Compound	Space group	Method	Average volume per atom [Å3/atom]	expt.
Ga4SnS7	Pc, #7	GGA-PBE	24.4	volume 22.91 Å³/atom (293 K, diffraction)